Simulation summary

LuF3 (lutetium trifluoride) [P-3c1], uniaxially strained by +1.2% along [0001] by GGA-PBEsol => calculated band gap Eg 7.9 eV
B1 lithium hydride by GGA-PBEsol => Hill-averaged shear modulus GH 44.80 GPa, modulus of elasticity (Hill average) 95.77 GPa, C11 90.32 GPa, C12 10.36 GPa, C44 48.34 GPa [lab value: shear modulus 36 GPa (isotropic average of measured elastic constants), Young's modulus 79.3 GPa (polycrystal, 298 K, 7Li isotope, Voigt average of single-crystal constants, ultrasound), C11 67.5 GPa (NaCl type, single crystal, 298 K, 7Li isotope, ultrasonic), C12 15.4 GPa (single crystal, 298 K, 7Li isotope, adiabatic), C44 46.37 GPa (B1, single crystal, 298 K)]
MnO (manganese monoxide) [R-3m] by PBEsol+U => average volume per atom 11 A^3/atom [lab value: MnO (Fm-3m): volume 10.98 Å³/atom (diffraction)]
TiMo [Cmmm], uniaxially strained by +2% along [001] by GGA-PBE => DOS within ~0.2 eV of EF 1.342 states/eV per atom, ⟨vF⟩ 4.090 10⁵ m/s, energy relative to the unstrained structure 3.386 meV/atom, uniaxial stress σ (positive in tension) 2.478 GPa
CoAgZn2 [P4/mmm], +1% isotropic strain within the (001) plane by PET-MAD-S 1.6 (machine-learned potential) => lowest optical-branch frequency at the BZ center (negative for an imaginary mode) 96.26 cm⁻¹
Cd2HgZn2S5 [Cm], uniaxially strained by +0.5% along [010] by GGA-PBE => average volume per atom 24 A^3/atom
KNaNiF4 [I4mm], uniaxially strained by +1% along [110] by GGA-PBEsol => maximum atom-resolved spin moment 1.706 Bohr magnetons, energy relative to the unstrained structure 0.174 meV/atom, uniaxial stress σ (positive in tension) 0.569 GPa
Ga3AsP2O12 [C2], +0.8% isotropic strain within the (100) plane by r²SCAN => energy relative to the unstrained structure 0.449 meV/atom, mean in-plane stress (negative in compression) 0.674 GPa
HfTiSO [P3m1] by GGA-PBEsol => ρ_calc 8.777 g/cm^3, ⟨dNN⟩ 2.317 Å, unit-cell parameter a 3.090 Å, length of lattice vector c 6.277 Å, average distance from the Ti site to its 6 nearest neighbors 2.331 Å
PbZnS2 [R-3m] by PET-OMat-S (machine-learned potential) => average volume per atom 21 A^3/atom
PdNi3Ge4 [Pm], uniaxially strained by +2% along [010] by SevenNet-0 (machine-learned potential) => average volume per atom 14 A^3/atom
InGaN2 [P3m1] by GGA-PBE (remark: without LO-TO splitting) => highest-frequency Γ mode without LO–TO splitting 622 cm⁻¹
TaMoN2 [P-3m1], +1.6% isotropic strain within the (10-10) plane by BLYP => calculated band gap Eg 0.0 eV
SnGeSi4N8 [Pm], +2.4% isotropic strain within the (001) plane by PET-OMAD-S (machine-learned potential) => energy relative to the unstrained structure 12.60 meV/atom, mean in-plane stress (negative in compression) 7.124 GPa
NbN [Fm-3m], on the lattice of ZrN by PET-OMAD-S (machine-learned potential) => longitudinal sound velocity vl (polycrystalline) 6.352 km/s, polycrystalline shear wave velocity 3.460 km/s, Debye temperature (elastic) 505.0 K [lab value: unstrained NbN (Fm-3m): Debye temperature 363 K (calorimetric, heat capacity); unstrained NbN (hexagonal epsilon-NbN, P63/mmc): longitudinal speed of sound 8.77 km/s (ceramic, 300 K, ultrasonic interferometry), transverse speed of sound 4.91 km/s (ceramic, 300 K, ultrasonic interferometry)]
GeIn2Sb2Te7 [P3m1] by r2SCAN+rVV10+SOC => formation energy from the elements -0.2 eV per atom
PtAgIn4 [P4/mmm] by GGA-PBE => formation energy from the elements -0.1 eV per atom
Bi2Te3 [R-3m] by SevenNet-l3i5+D3(BJ) (machine-learned potential) => average volume per atom 34 A^3/atom [lab value: volume 33.95 Å³/atom (diffraction)]
MgZnO2 [P3m1], +3% uniaxial strain along [0001], other dimensions held by HSE06@PBE => calculated band gap Eg 3.4 eV [lab value: Mg0.5Zn0.5O (alloy): band gap 4.5 eV (film)]
stannite copper manganese tin sulfide [I-42m], -0.75% isotropic strain within the (100) plane by GGA-PBE => DOS within ~0.2 eV of EF 0.119 states/eV per atom, spin polarisation near the Fermi level 17.83 %, maximum atom-resolved spin moment 4.107 Bohr magnetons, energy relative to the unstrained structure 0.537 meV/atom, mean in-plane stress (negative in compression) -0.475 GPa [lab value: unstrained Cu2MnSnS4 (I-42m): ordered moment 4.28 μB (single crystal, for Mn, 2 K, single-crystal neutron diffraction)]
GeSi9 [I-4], keeping the SnSi9 lattice by revPBE => hole effective mass mh* harmonically averaged over directions 0.196 m_e
PrNi6Zn6 [Immm] by GGA-PBE => unit-cell parameter a 4.969 Å, b 8.387 Å, length of lattice vector c 8.669 Å
GaScN2 [P3m1], keeping the GaAlN2 lattice by GGA-PBEsol => static relative permittivity 11
orthorhombic BaI2 [Pnma], +2.25% uniaxial strain along [100], other dimensions held by PET-OMat-S (machine-learned potential) => energy relative to the unstrained structure 1.752 meV/atom, uniaxial stress σ (positive in tension) 0.551 GPa